Simulation summary

Q: What does PBE give for KCu3S2 (R-3m)?
A: The formation enthalpy is -0.51 eV/atom.

Task: estimate the r2SCAN+U result for K₃Mg₂Ti₂F₁₃ (Amm2).
Answer: formation enthalpy -3.56 eV/atom

Q: What does r²SCAN give for Tl₂AlF₅ (P4/mbm)?
A: The formation enthalpy is -2.92 eV/atom.

Q: What does r2SCAN+rVV10 give for In2Th3I14 (C2)?
A: The formation enthalpy is -1.15 eV/atom.

Q: What does r²SCAN give for LaMnON (Pmmn)?
A: The formation enthalpy is -1.96 eV/atom.

Q: What does r²SCAN give for ScNi₄As₂ (P4₂/mnm)?
A: The formation enthalpy is -0.61 eV/atom.

Q: What does r²SCAN give for VW₄GaB₂ (I4/mcm)?
A: The formation enthalpy is -0.34 eV/atom.

Q: What does PBE give for RbPbLuF6 (P-1) (no spin)?
A: The formation enthalpy is -3.18 eV/atom.

Q: What does PBE give for Mn₂Si₂P (P4̄c2)?
A: The formation enthalpy is -0.35 eV/atom.

Task: estimate the r2SCAN+rVV10 result for V14Se3S25 (P3).
Answer: formation enthalpy -1.02 eV/atom

Task: estimate the PBE result for VCoB (P6̄2m).
Answer: formation enthalpy -0.54 eV/atom

Q: What does r²SCAN give for Na3Sc4Ti2O8 (R-3m)?
A: The formation enthalpy is -2.90 eV/atom.

Task: estimate the r²SCAN result for MnCoNiGa (F4̄3m).
Answer: formation enthalpy -0.37 eV/atom

Task: estimate the optB86b-vdW result for HgGaI3Br (P-1).
Answer: formation enthalpy -0.46 eV/atom

Task: estimate the r²SCAN result for CsSn (P4₂/nmc) (no spin).
Answer: formation enthalpy -0.41 eV/atom

In the lab, Na2C2 (I41/acd) shows a formation enthalpy of 4.1 kcal/mol.
Task: estimate the r²SCAN result for Na₂C₂ (disodium acetylide) (Pnma).
Answer: formation enthalpy 0.15 eV/atom

Task: estimate the r²SCAN result for RaPbO3 (Imma).
Answer: formation enthalpy -1.85 eV/atom

Q: What does PBE give for FeHfTaO6 (P-421m)?
A: The formation enthalpy is -2.57 eV/atom.

Q: What does r²SCAN give for RbBi₂F₇ (P3̄m1)?
A: The formation enthalpy is -2.65 eV/atom.

Q: What does PBE give for LiCdBO₃ (lithium cadmium borate) (P1̄)?
A: The formation enthalpy is -1.96 eV/atom.

Q: What does r²SCAN give for NaBrO₄ (I4₁/a)?
A: The formation enthalpy is -0.33 eV/atom.

Task: estimate the r2SCAN+rVV10 result for NaMnSb (P4/nmm).
Answer: formation enthalpy -0.49 eV/atom

Q: What does r2SCAN+rVV10 give for Ta2Pb15S3 (P-6m2)?
A: The formation enthalpy is -0.29 eV/atom.

Q: What does r²SCAN give for Zr₂CoAuSn₂ (I4̄2d)?
A: The formation enthalpy is -0.62 eV/atom.

Q: What does r2SCANh give for Ag₃BS₃ (R3)?
A: The formation enthalpy is -0.25 eV/atom.

Q: What does r2SCAN+rVV10 give for Mn₂CrI₃Br₄ (C2/m)?
A: The formation enthalpy is -0.81 eV/atom.

Q: What does r2SCAN+rVV10 give for Ag₃SeCl (R3)?
A: The formation enthalpy is -0.30 eV/atom.

As measured, CoSO4·H2O (C2/c) has a formation enthalpy of -1199 kJ/mol for CoH2SO5 (298.15 K, compiled experimental value).
Q: What does r2SCAN+U+rVV10 give for cobaltkieserite (CoSO₄·H₂O)?
A: The formation enthalpy is -1.42 eV/atom.

Task: estimate the r²SCAN result for Li₇B₄AsO₁₂ (P2).
Answer: formation enthalpy -2.28 eV/atom

Task: estimate the PBE result for Ce₂FeCo₃ (R3̄m) (no spin).
Answer: formation enthalpy -0.16 eV/atom

Task: estimate the r²SCAN result for Cs2Ag2F13 (P-1).
Answer: formation enthalpy -1.40 eV/atom

Q: What does r2SCAN+rVV10 give for Cs₃AuO₂ (Ibam)?
A: The formation enthalpy is -1.07 eV/atom.